First-principles data

With PW91, we obtain for TlInF₆ [R3̄, No. 148] a volume of 16.5 Å³ per atom.
With PBE+D3(BJ), we obtain for In3GaSeS3 [Pm] a computed band gap of 0.69 eV.
With DFT (PBE), we obtain for beta-Ge3N4 [P63/m] a lattice constant a of 8.129 Å and a lattice constant c of 3.114 Å. When it is measured, a = 8.032 Å (powder diffraction).
Calculations on N substituting for C (site 1 of 2) in 4H-SiC [P63mc] (1 in 16) with r2SCAN meta-GGA (remark: doubtful: it includes the strain energy of another functional's geometry) yield a substitution energy of 0.28 eV.
With DFT (PBEsol), we obtain for GaB₃Sb₂P₂ [Cmm2, No. 35] (remark: doubtful: the k-mesh, or the interpolation on it, may be too coarse) a shear modulus (Hill average) of 72.97 GPa, a Young's modulus (Hill average) of 178.3 GPa, a Poisson's ratio (Hill average) of 0.222, a Vickers hardness (empirical estimate) of 11.02 GPa, a longitudinal speed of sound in a polycrystal of 6.332 km/s and a transverse speed of sound in a polycrystal of 3.785 km/s.
With DFT (PBE), we obtain for the (100) surface of Ti2GaSeS2 [C2] (3.5 Å film) a work function of 4.06 eV.
With PET-OMat-S+D3(BJ) (machine-learned potential), we obtain for Sb2Se2Te [R3m] a volume of 28.0 Å³ per atom. In the lab, it shows a volume of 28.79 Å³/atom (diffraction).
Calculations on a sheet of Janus PtSSe [P3m1] (2 layers) with DFT-LDA (remark: doubtful) yield an electron affinity of 5.53 eV.
Calculations on the (110) surface of SrCa₂F₆ [Immm, No. 71] (6.5 Å slab) with DFT (PBE) yield a mean distance to the nearest neighbour of 2.379 Å, a distance between the film's outermost nuclei of 4.843 Å and a shortest distance between two atoms of 2.332 Å.
With WC, we obtain for Hᵢ (q = 0) in spinel nickel germanate (28-atom simulation cell, with respect to the elemental phases) (remark: doubtful: it includes the strain energy of another functional's geometry) a defect formation energy of 0.98 eV.
With DFT (PBEsol), we obtain for ScTi₃N₄ [Pm3̄m, No. 221] (remark: doubtful: it includes the strain energy of another functional's geometry) an energy of mixing from ScN and TiN in the Fm-3m structure of 20.90 meV/atom.
Calculations on the (112̄0) surface of PbSnSeTe [R3m, No. 160] (8.8 Å slab) with PET-OMat-S (machine-learned potential) yield a surface energy of 0.19 J/m².
Calculations on the (100) surface of hafnium titanate [P4̄2₁m, No. 113] (4.8 Å slab) with DFT (PBE) yield a surface energy of 0.81 J/m².
Calculations on HfFeSi [Pnma] with DFT (PBE) yield a density of states within about 0.4 eV of the Fermi level of 0.525 states/eV per atom.
With rSCAN, we obtain for PZT 50/50 [I4mm, No. 107] a volume of 13.5 Å³ per atom.
With PBE0@PBE, we obtain for the (110) surface of rock-salt strontium sulfide [Fm3̄m, No. 225] (6.4 Å slab) a computed band gap of 3.02 eV. When bulk SrS (face-centred cubic, Fm-3m) is measured, the band gap is 4.3 eV.
With r2SCAN meta-GGA, we obtain for Sn(Bi) in a sheet of MnBi₂Te₄ (25% Sn doping) (remark: doubtful: the moment doesn't fit the electron count, so bands are partly filled on this k-mesh) a net spin moment of the cell of 9.225 μB and a largest spin moment on one atom of 4.361 μB.
Calculations on Siᵢ (q = 0) in GeSi₂N₄ [I4̄2d, No. 122] (28-atom host supercell) with PBEsol+D3(BJ) yield a computed widest gap near the Fermi level of 0.610 eV and a computed gap between filled and empty levels of 0.545 eV.
With PBE+D3(BJ), we obtain for BiSb₃O₄Br₄ [I4mm, No. 107] a mean electronic relative permittivity of 7.178 and a long-wavelength refractive index (mean over directions) of 2.679.
With TPSS, we obtain for C(N) (site 3 of 5) in YSc₂In₂N₅ [R3m, No. 160] (20% C doping) a computed widest gap near the Fermi level of 0.373 eV and a computed gap between filled and empty levels of 0.000 eV.
With DFT (PBEsol), we obtain for Si₃Ge₅ [P4̄3m, No. 215] a computed band gap of 0.30 eV.
Calculations on the (010) surface of orthorhombic platinum silicide (7.2 Å slab) with DFT (PBE) yield a work function of 4.92 eV. Experiment gives PtSi (Pnma) a work function of 5.4 eV (approximate mid-value of reported values).
With DFT (PBE), we obtain for the (0001) surface of α-quartz silica [P3₂21, No. 154] (5.5 Å slab) (remark: doubtful: it includes the strain energy of another functional's geometry) a surface energy of 2.18 J/m². As measured, SiO2 (quartz, P3121) has a mean surface energy of 0.78 J/m² (powder).
With DFT (PBEsol), we obtain for Ni(Si) (next to 6 Co, 1 Pt and 6 Si) in Co₃PtSi₄ [R3, No. 146] (12.5% Ni doping) a lattice constant a of 6.287 Å, a lattice constant c of 8.054 Å, a mean distance from the doped site to its 13 nearest neighbours of 2.581 Å and a change in volume per atom of 0.231 %.